First-principles data

KLaTi2O6 (Pmm2), -1.2% uniaxial strain along [001] by PBE -> strain-induced change in total energy 0.533 meV atom⁻¹, stress along the uniaxial loading direction (positive for tension) -0.989 GPa
CoAuC4 (R-3m), on the lattice of CoNiC4 by PBEsol -> mean NN distance 1.891 Å, average nearest-neighbor distance at the 8-coordinate Au site 2.049 Å
BaSrNb2O6 (P4/mmm) by MACE-MPA-0 (machine-learned potential) -> arithmetic mean of the Voigt and Reuss shear moduli 72.53 GPa, Young's modulus (Voigt–Reuss–Hill average) 189.5 GPa, elastic stiffness constant C11 310.0 GPa, elastic stiffness constant C12 90.99 GPa, elastic stiffness constant C13 88.88 GPa, elastic stiffness constant C33 307.8 GPa
cubic SrVO3, AFM, alternating (001) planes by PBE -> atomic volume 12 Å³/atom [experiment: SrVO3 (Pm-3m): volume 11.33 Å³/atom (diffraction)]
Ti4AlSi3 (I4/mmm) by SCAN -> density of states within about 0.2 eV of the Fermi energy 0.501 states/eV per atom
ThCr2Si2-type BaPd2As2 (I4/mmm) by revTPSS -> density of states within about 0.2 eV of the Fermi energy 0.454 states/eV per atom
KBSi2O6 (P212121), -3% uniaxial strain along [001] by r2SCAN -> d_max from K to its first coordination shell 2.653 Å, avg. transverse strain ε_T 0.569 %
Ti2V2Si3Ge (Pm), +2.4% uniaxial strain parallel to [100] by r2SCAN -> calculated E_gap 0.0 eV
Y2SSe2 (P-6m2) by PBE -> calculated minimum direct band gap 1.643 eV
Sr2BiNbO6 (Pmm2) by HSE06@PBE -> calculated minimum direct band gap 3.202 eV
Cd3HgS3Se (Pm), -1.5% uniaxial strain parallel to [001] by PBEsol -> d_max from Hg to its first coordination shell 2.628 Å, avg. transverse strain ε_T 0.543 %
SnSi7 (Pm) by GFN1-xTB (tight binding) -> atomic volume 23 Å³/atom
Cd3Hg2S3Se2 (R3m), ε_biax = -1% in the (0001) plane by r2SCAN -> strain-induced change in total energy 1.511 meV atom⁻¹, direction-averaged in-plane stress σ_ip (positive for tension) -0.900 GPa
SnS2, sheet by PBE -> softest optical mode frequency at q = 0 (negative if unstable) 187.4 cm⁻¹
1T-hafnium diselenide (P-3m1), at a pressure of 2 GPa by HSE06 (remark: doubtful: the step to a band edge, which was taken from another method's bands, may not hold here) -> calculated E_gap 0.7 eV [experiment: HfSe2 (P-3m1) at ambient pressure: band gap 1.1 eV]
Mg2Pb3S4Se (Imm2), +0.75% shear strain between [001] and [100] by PBEsol -> mean NN distance 2.732 Å, shortest center-to-vertex distance in the S coordination polyhedron 2.572 Å, d_max from S to its first coordination shell 2.903 Å
ScNbO2 (R-3m) by PBEsol -> cell parameter a 3.074 Å, c-axis length 15.65 Å, ρ_calc 6.605 g cm⁻³, mean NN distance 2.175 Å
In4GaSc3N8 (P3m1) by PBEsol -> directionally averaged hole effective mass (harmonic mean) 0.479 m0
Ca5Ga2As6 (Pbam), ε_biax = -2.4% in the (100) plane by PBE0 -> calculated E_gap 1.5 eV
thallium chloride (TlCl) (Pm-3m) by GW (G₀W₀@PBE) -> calculated minimum direct band gap 3.425 eV [experiment: smallest direct gap 3.41 eV (CsCl structure, 4.2 K, X6+ to X6-)]
Ge3Sn (P-4m2), -2.4% uniaxial strain along [110] by LDA -> calculated E_gap 0.0 eV
TaRu2Co3 (P3m1) by PBEsol -> atomic volume 13 Å³/atom
antiperovskite Ti3InN, +2.25% uniaxial strain parallel to [110] by PBEsol -> ρ_calc 6.295 g cm⁻³, mean NN distance 2.242 Å, shortest center-to-vertex distance in the N coordination polyhedron 2.045 Å, d_max from N to its first coordination shell 2.096 Å, avg. transverse strain ε_T -0.854 % [experiment: unstrained Ti3InN (cubic, Pm-3m): density 6.15 g/cm³ (X-ray density)]
Gd2Pt7SiP3 (I-4m2) by PBE+U -> net spin moment 1.1 μB per atom